| crystal | space group | case | method | result | experimental value |
|---|---|---|---|---|---|
| AgAlS2 | #115 | - | r2SCAN+rVV10 | electron effective mass 0.25 electron masses | - |
| BaFN3 | #129 | - | HSE06 | theoretical least direct gap 5.85 eV | - |
| Li2HgZrF8 | I-4 | - | r2SCAN | formation energy -3.2 eV per atom | - |
| B2Ir5Mg2Ti | #127 | - | r2SCAN | density 13.59 g/cm³; energy above competing phases 2 meV/atom; cohesive energy 6.27 eV/atom; states at Fermi level 0.21 per eV per atom | - |
| OSeTh | #129 | temperature: 300 | Boltzmann equation in PET-MAD, on a structure that the potential relaxed and DFT didn't | share of the lattice thermal conductivity that is tunnelling between modes at 300 K by the Boltzmann equation in a learned potential 1 %; share of the heat-carrying phonons' scattering that is by four-phonon collisions at 300 K by the Boltzmann equation in a learned potential 6 %; free path beyond which half of the heat is carried at 300 K by the Boltzmann equation in a learned potential 16.4 nm | - |
| Hg2O3Te | #28 | - | r2SCAN+rVV10 | density-of-states mass of the electrons 0.64 mₑ; electron mass in the lightest direction 0.55 mₑ; electron mass in the heaviest direction 0.92 mₑ; electrons' distance to the next band at their edge 0.27 eV; density-of-states mass of the holes 1.15 mₑ; hole mass in the lightest direction 0.48 mₑ | - |
| LiCaBi | Pnma | - | r2SCAN+rVV10 | lowest optical vibration at Γ 50 cm⁻¹; highest vibration at Γ, with the longitudinal shift 352 cm⁻¹ | - |
| AlIrLiZn | #216 | - | PBE | volume 14 Å³ per atom | - |
| Na2O20PSi2Sr2Ti4V | #7 | - | r2SCAN | magnetic moment 0.0 μB per atom | - |
| BaF2 | #189 | - | r2SCAN | volume 18 Å³ per atom | BaF2 (Fm-3m): volume = 19.86 Å³/atom (diffraction) |
| SeY2 | #164 | - | r2SCAN | share of sunlight that a flat surface absorbs 58 %; plasmonic quality −ε1/ε2 at 633 nm 0.00; reflectance at 633 nm 33 %; transmittance of daylight through a film 10 nm thick 42 %; contrast of the reflectance between polarisations at 633 nm 4 points; mean ε2 of the transitions between bands from 800 to 2500 nm 21.3 | - |
| HfGa5Al2B4 | P-3m1 | wavelength: 532, thickness: 10 | PBEsol | least plasma energy over polarisations 3.79 eV; reflectance at 532 nm 82 %; plasmonic quality −ε1/ε2 at 532 nm 1.49; lightness L* 93; redness a* 0.00; yellowness b* 2 | - |
| ClFK | #139 | - | HSE06 | magnetic moment 0.0 μB per atom | - |
| Ge4K3Pt | #59 | - | r2SCAN+rVV10 | density 4.36 g/cm³; energy above competing phases 37 meV/atom; cohesive energy 3.44 eV/atom; states at Fermi level 0.18 per eV per atom | - |
| RuTeZr | #216 | - | r2SCAN | theoretical least direct gap 1.46 eV | - |
| MnRbSb | #129 | - | r2SCAN | holes' distance to the next band at their edge 0.00 eV; electrons' least distance to the next band, among the states near their edge 0.00 eV; holes' least distance to the next band, among the states near their edge 0.00 eV | - |
| O7Tl4V2 | #164 | - | an optimally tuned hybrid (PBE-based, with a spin-orbit correction) | theoretical excess of the least direct gap over the band gap, by the optimally tuned hybrid 0.02 eV | - |
| Ba4Br6O2 | #137 | - | r2SCAN+rVV10 | magnetic moment 0.0 μB per atom | - |
| AsK2LaO5 | #33 | - | r2SCAN | magnetic moment 0.0 μB per atom | - |
| AlMnOs2 | #225 | - | r2SCAN | density 14.48 g/cm³; cohesive energy 6.09 eV/atom; states at Fermi level 0.36 per eV per atom | - |
| SrLaNi3CuP4 | Pmm2 | - | r2SCAN | magnetic moment 0.0 μB per atom | - |
| Bi2CsOTi2 | #123 | - | r2SCAN+rVV10 | formation energy -1.3 eV per atom | - |
| B2 AlRu | - | - | anisotropic Eliashberg theory in PBEsol | superconducting temperature by anisotropic Eliashberg theory 0.2 K | - |
| Ni4Bi13I6 | Immm | - | r2SCAN+rVV10 | volume 33 Å³ per atom | - |